First-principles data

According to r2SCAN+SOC, holes in the valence band of triclinic ordered GeSe0.25S0.75 [P-1] (remark: The undoped crystal's own electrons and holes change the coefficient by 10 μV/K or more up to 10¹⁸ per cm³ at 900 K, and the second set's often at heavier doping and lower temperature too. Those values hang on the gap, and on giving electrons and holes the same relaxation time. r2SCAN usually makes a gap too narrow. HSE06 gives these bands a gap of 1.60 eV) has a Seebeck coefficient α for a doping density of 1e+18/cm³ at 300 K of 520 μV K⁻¹, a Seebeck coefficient α for a doping density of 1e+19/cm³ at 300 K of 323 μV K⁻¹, a Seebeck coefficient α for a doping density of 1e+20/cm³ at 300 K of 146 μV K⁻¹ and a Seebeck coefficient α for a doping density of 1e+21/cm³ at 300 K of 63 μV K⁻¹.
At the r2SCAN+U and HSE06 level, A-site-ordered perovskite GdCu3Fe4O12 shows an optical dielectric constant of 7.74, a lattice contribution to the permittivity ε_latt of 17.0, a refractive index n of 2.78, an optical birefringence of 0.000, a normal-incidence reflectivity from ε_∞ of 0.222 and an electronic polarizability of 33.2 Å³ per formula unit.
At the r2SCAN meta-GGA level, epsilon-silver vanadium oxide (300 K) shows a phonon frequency below which 50% of the heat is carried for a grain size of 100 nm of 132 cm^-1 and a phonon frequency below which 90% of the heat is carried for a grain size of 100 nm of 546 cm^-1.
At the r2SCAN+rVV10 level, GeSb2Te4 [Pbam] shows a vibrational Helmholtz energy A_vib at 50 K of 16 meV per atom, a vibrational Helmholtz energy A_vib at 100 K of 7 meV per atom, a vibrational Helmholtz energy A_vib at 200 K of -26 meV per atom, a vibrational Helmholtz energy A_vib at 298 K of -71 meV per atom, a vibrational Helmholtz energy A_vib at 600 K of -252 meV per atom and a vibrational Helmholtz energy A_vib at 1000 K of -553 meV per atom.
At the HSE06+SOC level, holes in the valence band of tetragonal Sr2CaBN3 [P4/mmm] shows a Seebeck coefficient α for a doping density of 1e+18/cm³ at 600 K of 664 μV K⁻¹, a Seebeck coefficient α for a doping density of 1e+19/cm³ at 600 K of 466 μV K⁻¹, a Seebeck coefficient α for a doping density of 1e+20/cm³ at 600 K of 268 μV K⁻¹ and a Seebeck coefficient α for a doping density of 1e+21/cm³ at 600 K of 82 μV K⁻¹.
At the r2SCAN meta-GGA level, monoclinic Lu11Y5O24 [C2] shows a maximum squared thickness-shear coupling factor of 0.0 %, a highest transverse thin-film piezoelectric coefficient e_31,f of 0.02 C m⁻² and an energy-harvesting figure of merit FOM_max of 0 GPa.
According to r2SCAN+U, monoclinic Mg2CoNb2O8 [C2/c] has a root-mean-square displacement of niobium atoms along a at 298 K of 0.064 Å, an rms vibrational amplitude of Nb in the b direction at 298 K of 0.064 Å, a u_rms of Nb along c at 298 K of 0.060 Å, a root-mean-square displacement of oxygen atoms along a at 298 K of 0.080 Å, an rms vibrational amplitude of O in the b direction at 298 K of 0.078 Å and a u_rms of O along c at 298 K of 0.075 Å.
According to r2SCAN meta-GGA, orthorhombic Zr2S [Pnnm] (600 K) has a κ-weighted median phonon group velocity for transport along the least conductive direction of 2.0 km/s and a median relaxation time of heat-carrying phonons along the lowest-κ direction of 9.7 ps.
At the HSE06+SOC level, chalcopyrite ZnSnAs2 [I-42d] shows an intrinsic electron or hole concentration at 600 K of 6e+15 cm⁻³ and an intrinsic electron or hole concentration at 900 K of 1.3e+17 cm⁻³.
At the r2SCAN+rVV10 and HSE06 level, orthorhombic Mg3MnTe4 [Pmn21] (remark: signs depend on the cell's orientation) shows a piezoelectric charge constant (d15) of 8.9 pC/N, a piezoelectric charge constant (d24) of 8.8 pC/N, a piezoelectric charge constant (d31) of 3.4 pC/N, a piezoelectric charge constant (d32) of 3.4 pC/N and a piezoelectric charge constant (d33) of -6.6 pC/N.
At the r2SCAN meta-GGA level, orthorhombic CdGeAsP [I212121] (remark: signs depend on the cell's orientation) shows a piezoelectric charge constant (d14) of -2.0 pC/N, a piezoelectric charge constant (d25) of -1.8 pC/N and a piezoelectric charge constant (d36) of 2.5 pC/N.
According to r2SCAN+SOC, black P [Cmce] (remark: The undoped crystal's own electrons and holes change the coefficient by 10 μV/K or more up to 10¹⁹ per cm³ at 300 K, up to 10¹⁹ at 600 K and up to 10²⁰ at 900 K, and the second set's often at heavier doping and lower temperature too. Those values, of which some even have their sign reversed, hang on the gap, and on giving electrons and holes the same relaxation time. r2SCAN can close a real gap. HSE06 gives these bands a gap of 0.41 eV) has an intrinsic electron or hole concentration at 300 K of 1.8e+18 cm⁻³, an intrinsic electron or hole concentration at 600 K of 7.9e+18 cm⁻³ and an intrinsic electron or hole concentration at 900 K of 2.1e+19 cm⁻³.
According to r2SCAN+U and HSE06, orthorhombic Ni2PdO4 [Cmmm] has an ε_s of 10.
At the r2SCAN+U level, triclinic NiGaO3 [P-1] (600 K) shows a phonon frequency at which cumulative κ_lat reaches 50% of the total of 91 cm^-1 and a phonon frequency at which cumulative κ_lat reaches 90% of the total of 243 cm^-1.
According to r2SCAN meta-GGA, pyrite-type silicon diphosphide (remark: without LO-TO splitting) has a highest optical phonon frequency at Γ of 489 cm^-1. In the lab, it shows a highest zone-centre phonon of 485 cm⁻¹ (Raman scattering).
At the r2SCAN meta-GGA level, orthorhombic Y4GeO8 [Pnma] (300 K) shows a phonon frequency at which cumulative κ_lat reaches 50% of the total of 72 cm^-1 and a phonon frequency at which cumulative κ_lat reaches 90% of the total of 196 cm^-1.